When NaTlSe (F-43m) is calculated with r2SCAN+rVV10, the volume is 31 Å³/atom.
We ran DFT-r2SCAN on Sc3Ti4N8 (R-3m) and found that its volume is 11 Å³/atom.
When ordered ScAuSn0.5Si0.5 (R3m) is calculated with DFT-r2SCAN, the volume is 21 Å³/atom.
We ran DFT-r2SCAN on ScMg9N2 (R3m) and found that its volume is 19 Å³/atom.
When MgZnSiO4 (Pnma) is calculated with DFT-r2SCAN, the volume is 10 Å³/atom.
We ran r2SCAN+rVV10 on BiAsO4 (P21/c) and found that its volume is 13 Å³/atom. Experimentally, it has a volume of 13.35 Å³/atom (diffraction).
We ran r2SCAN+rVV10 on CaGeTe2 (Pmn21) and found that its volume is 30 Å³/atom.
When Ca5La3Cu8O16 (P4/mmm) is calculated with DFT-r2SCAN, the volume is 12 Å³/atom.
We ran DFT-r2SCAN on La2Ir3Al (R-3m) and found that its volume is 19 Å³/atom.
When AgMg2ScS4 (I4/mmm) is calculated with r2SCAN+rVV10, the volume is 18 Å³/atom.
When Li2C9Br (P-3m1) is calculated with DFT-r2SCAN, the volume is 12 Å³/atom.
When KLi2Ba3Ag2Po2Te6 (Cmm2) is calculated with r2SCAN+rVV10, the volume is 31 Å³/atom.
When Cs2GeCl2F2 (Pnma) is calculated with r2SCAN+rVV10, the volume is 30 Å³/atom.
When CdAlSbTe (R3m) is calculated with DFT-HSE06, the volume is 32 Å³/atom.
We ran r2SCAN+rVV10 on MgSnP2 (I-42d) and found that its volume is 25 Å³/atom.
When HoYRu2B4 (Amm2) is calculated with DFT-r2SCAN, the volume is 14 Å³/atom.